Calculated properties

crystal & space group & case & method & cell volume per atom [Å^3/atom] & experiment \\
\hline
Ni$_2$Ga$_2$Ge & P-3m1 & - & GGA-PBEsol & 13.6 & - \\
CaCu5-type lanthanum pentanickel & P6/mmm & - & r²SCAN & 14.0 & volume 14.42 Å³/atom (diffraction) \\
AgGaSeS & Cc & - & HSE06 & 23.4 & - \\
HfMoSb4 & Cm & - & HSE06+D3 & 21.4 & - \\
Sc$_3$MgAg$_4$ & R-3m & - & r²SCAN & 19.5 & - \\
La$_3$Co$_2$Al$_3$ & Cmcm & - & r²SCAN & 22.0 & - \\
orthorhombic yttrium tungstate & - & - & r²SCAN & 21.1 & - \\
CaNiAs2 & Cmcm & - & r²SCAN & 18.7 & - \\
Rb3(CO3)F & R-3c & - & r²SCAN & 18.7 & volume 18.92 Å³/atom (diffraction) \\
Ti$_2$VN$_2$ & Immm & - & r²SCAN & 10.7 & - \\
Sn$_2$Te$_3$ & R-3m & - & r²SCAN & 32.8 & - \\
LiCu7Zn16Al8S32 & I-42m & - & B3LYP & 20.1 & - \\
Ce$_2$W$_2$Si$_2$C & C2/m & - & r²SCAN & 18.7 & - \\
BaRh$_2$In$_5$ & Immm & - & r²SCAN & 24.2 & - \\
TlBiSe$_2$ (thallium bismuth selenide) & I4$_1$/amd & no spin & r²SCAN & 29.3 & - \\
Dy$_2$CdTe$_4$ & Fd-3m & - & r²SCAN & 35.5 & - \\
ZnAu$_2$AlF$_7$ & Imma & - & r²SCAN & 12.9 & - \\
Sc$_3$IrC$_4$ & C2/m & - & r²SCAN & 11.6 & volume 11.57 Å³/atom (diffraction) \\
Pb$_2$Lu$_2$O$_7$ & Fd-3m & - & HSE06 & 13.3 & - \\
D022 NbPd3 & I4/mmm & - & LDA & 14.6 & volume 14.90 Å³/atom (diffraction) \\
Fe$_3$Ir$_4$ & I4/mmm & - & r²SCAN & 13.4 & - \\
In$_7$CrSi$_4$F$_{24}$ & P-43m & - & PBE0 & 17.2 & - \\
ordered Mg$_{0.5}$Zn$_{0.5}$Te & Pmn2$_1$ & - & r²SCAN+rVV10 & 30.7 & - \\
TmRuSn$_2$ & Cmcm & - & r²SCAN & 21.2 & - \\